{"compound": "1:2 ordered perovskite barium magnesium niobium oxide", "method": "r2SCAN+rVV10", "direction-averaged hole mass mh (harmonic mean) [m0]": 1.299}
{"compound": "cubic lanthanum titanium trioxide", "space_group": "Pm-3m", "system": "-2.4% (001) biaxial strain", "method": "WC", "density of states within about 0.2 eV of the Fermi energy [states/eV per atom]": 0.370, "average in-plane stress (tensile positive) [GPa]": -10.59}
{"compound": "Ti2HgN2", "space_group": "P4mm", "system": "at 15 GPa", "method": "PBE", "density of states within about 0.2 eV of the Fermi energy [states/eV per atom]": 0.397}
{"compound": "monoclinic Pb3CdSe4", "space_group": "C2/m", "system": "+3% (100) biaxial strain", "method": "rSCAN", "remark": "doubtful", "direction-averaged hole mass mh (harmonic mean) [m0]": 0.284}
{"compound": "rock-salt copper monoxide", "experiment": "CuO (C2/c): shear modulus 47 GPa (polycrystal, measured elastic data extrapolated to full density), Young's modulus 125 GPa (polycrystal, measured elastic data extrapolated to full density), Poisson's ratio 0.31 (polycrystal, measured elastic data extrapolated to full density)", "method": "PBEsol", "density of states within about 0.4 eV of the Fermi energy [states/eV per atom]": 0.718, "Hill shear modulus [GPa]": 41.49, "E_Hill [GPa]": 116.6, "isotropic Poisson ratio (VRH)": 0.406, "longitudinal wave velocity of the polycrystalline aggregate [km s⁻¹]": 6.000, "transverse acoustic velocity vT in polycrystalline form [km s⁻¹]": 2.390}
{"compound": "KPO3", "space_group": "R3m", "system": "at 2 GPa", "method": "MACE-MPA-0 (machine-learned potential)", "bulk modulus B0 [GPa]": 19}
{"compound": "monoclinic TaNbO5", "space_group": "P21/m", "method": "PBE", "direction-averaged hole mass mh (harmonic mean) [m0]": 2.446}
{"compound": "Au3CuSn4", "space_group": "P2/m", "system": "-2.4% biaxial strain in the (010) plane", "method": "PBEsol", "density of states within about 0.2 eV of the Fermi energy [states/eV per atom]": 0.331}
{"compound": "tetragonal AgInI2", "space_group": "I4/mcm", "system": "-1% (110) biaxial strain", "method": "PBEsol", "volume per atom [Å³ per atom]": 31}
{"compound": "rhombohedral CdCo2B2O7", "space_group": "R3c", "method": "r2SCAN", "net magnetization [Bohr magnetons per atom]": 0.1}
{"compound": "monoclinic Sc3AlN4", "space_group": "C2/m", "method": "PBE", "shortest Al–neighbor distance in the first coordination shell [Å]": 2.136, "distance from Al to its farthest first-shell neighbor [Å]": 2.186}
{"compound": "trigonal GeBiSb3Te7", "space_group": "P3m1", "system": "-1.6% uniaxial deformation along [1-100]", "method": "rev-vdW-DF2", "cell length a [Å]": 4.279, "cell parameter along the c axis [Å]": 23.83, "crystal density [g/cm3]": 6.701, "mean nearest-neighbour distance [Å]": 3.029, "shortest Sb–neighbor distance in the first coordination shell [Å]": 3.011, "distance from Sb to its farthest first-shell neighbor [Å]": 3.195}